First-principles data

formula	space group	system	method	remark	result	experiment
Bi2ThO4F2	I41/amd	-	r2SCAN+rVV10	-	average volume per atom 14.4 Å3/atom	-
Mg2ScOsO6	C2/m, no. 12	-	r2SCAN	-	E_f -2.45 eV per atom	-
rocksaline MgWN2	-	-	PBE	-	average volume per atom 10.1 Å3/atom	-
BaWO4	Cmc21, no. 36	-	HSE06	-	calculated minimum vertical gap between the valence and conduction bands 3.80 eV	-
FeOsCl8	C2/c, no. 15	-	r2SCAN	-	calculated minimum vertical gap between the valence and conduction bands 0.78 eV	-
W6Co6As	R-3m	-	r2SCAN	-	average volume per atom 12.7 Å3/atom	-
BaVHO2	P4/mmm	-	r2SCAN	-	average volume per atom 12.4 Å3/atom	-
Rb3ScAs2O6	P-3m1, no. 164	-	r2SCAN	-	magnetic moment 0.00 μB per atom	-
Sc2RuSi	Fm-3m	-	PBE	-	average volume per atom 17.0 Å3/atom	-
Ba2CuNbO6	I4/mmm	-	r2SCAN	-	calculated energy gap 0.00 eV	-
Cs2FeO3	C2/c	-	r2SCAN	-	E_f -1.60 eV per atom	-
KTiF4	P4/mmm, no. 123	-	PBEsol	the magnetic order is undecided	magnetic moment 0.17 μB per atom	-
NiFeOF3	C2/m, no. 12	-	r2SCAN+rVV10	-	E_f -2.17 eV per atom	-
ZnSiSb2	I-42d, no. 122	-	r2SCAN	-	calculated density 5.10 g/cm³; energy relative to competing phases 45 meV/atom; energy of cohesion 2.84 eV per atom	-
LiAg2F4	I-42m, no. 121	-	r2SCAN	-	magnetic moment 0.00 μB per atom	-
SrFeSi	P4/nmm, no. 129	double counting: fixed, kelvin: 600	PBEsol+DMFT at 600 K with a fixed double counting	-	magnetic-ion PDOS normalized to the total DOS at the poorer DMFT gap edge (0 when the gap is absent or determined by a wide band) 0.0 %	-
NaV2F6	P312, no. 149	-	r2SCAN+U	-	calculated minimum vertical gap between the valence and conduction bands 0.37 eV	-
BaRuP	P4/nmm	-	isotropic Eliashberg theory in PBEsol	-	superconducting Tc within the isotropic approximation to Eliashberg theory 0.0 K	-
Rb2ThF6	P-62m, no. 189	-	r2SCAN	-	average volume per atom 17.4 Å3/atom	volume 17.29 Å³/atom (diffraction)
Li2ZnAl2S5	P21, no. 4	-	r2SCANh	-	calculated energy gap 4.81 eV	-
GaGeTe	R-3m, no. 166	-	PBE	-	calculated energy gap 0.30 eV	-
CdHfO3	R32, no. 155	-	r2SCAN	-	average volume per atom 13.0 Å3/atom	-
Tb2Mg7Ru	P4/mmm	-	r2SCAN	4f levels left out	calculated energy gap 0.00 eV	-
BeCrO3H	P-3m1, no. 164	-	r2SCAN+rVV10	-	average volume per atom 7.8 Å3/atom	-